Computed values

Q: What does SCAN give for ordered Sn0.2Ge0.8 (R3m) (remark: doubtful: the gap is so narrow that the bands may be crossed or inverted)?
A: The computed lowest direct band-gap energy E_dir is 0.071 eV.

Task: estimate the r²SCAN result for V2O5 (I4/mmm) (on the lattice of Ta2O5).
Answer: electronic density of states near the Fermi level (within about 0.2 eV) 0.348 states/eV per atom

Task: estimate the MS2 result for CdZnSe2 (R3m) (+2% biaxial strain in the (0001) plane).
Answer: computed band gap 1.16 eV
As measured, unstrained CdZnSe2 (alloy, F-43m) has a band gap of 2.1 eV (experimental value quoted from Adachi's 2009 compilation).

Task: estimate the PET-OMAD-S (machine-learned potential) result for Tl2BrI (P4/mmm).
Answer: lowest zone-centre optic mode frequency (negative when imaginary) 14.53 cm-1

Task: estimate the PBE result for perovskite potassium zinc fluoride.
Answer: orientationally averaged electronic relative permittivity εr,∞ 2.370, direction-averaged n(0) 1.540 and optical anisotropy Δn (ne − no) 0.000
When it is measured, the electronic permittivity is 2.17 (single crystal, infrared reflectivity at room temperature) and the refractive index is 1.53 (at 589 nm).

Task: estimate the GFN1-xTB (tight binding) result for β-gallium nitride (+1.6% uniaxial strain parallel to [001]).
Answer: energy relative to the unstrained structure 1.038 meV/atom and uniaxial tensile stress (negative in compression) 1.611 GPa

Task: estimate the PBEsol result for Pb3Zr2TiO9 (Pm).
Answer: cell volume per atom 13.9 A^3/atom

Task: estimate the PBEsol result for Mn2ZnAl (P4/mmm) (sheared by +1.5% between the [110] and [001] axes).
Answer: electronic density of states near the Fermi level (within about 0.2 eV) 0.691 states/eV per atom, mean magnitude of the group velocity on the Fermi surface 3.746 10⁵ m/s, DOS spin polarization near EF -46.40 %, largest single-site spin moment (m_max) 2.448 Bohr magnetons, energy relative to the unstrained structure 1.134 meV/atom and shear stress 1.916 GPa

Q: What does r2SCAN+D3(BJ) give for CdI2-type magnesium iodide (P-3m1) (-1.6% (0001) biaxial strain)?
A: The strain perpendicular to the (0001) plane is 0.861 %.

Task: estimate the MACE-MPA-0 (machine-learned potential) result for CoPdNi2 (R3m).
Answer: lowest zone-centre optic mode frequency (negative when imaginary) 89.04 cm-1

Task: estimate the SevenNet-l3i5 (machine-learned potential) result for magnesium sulfide (P63mc).
Answer: cell volume per atom 23.1 A^3/atom
Measurements on MgS (Fm-3m) find a volume of 17.61 Å³/atom (diffraction).

Q: What does PET-OMat-S (machine-learned potential) give for MgB2ZrO6 (R-3) (-2.25% (0001) biaxial strain)?
A: The cell volume per atom is 9.9 A^3/atom.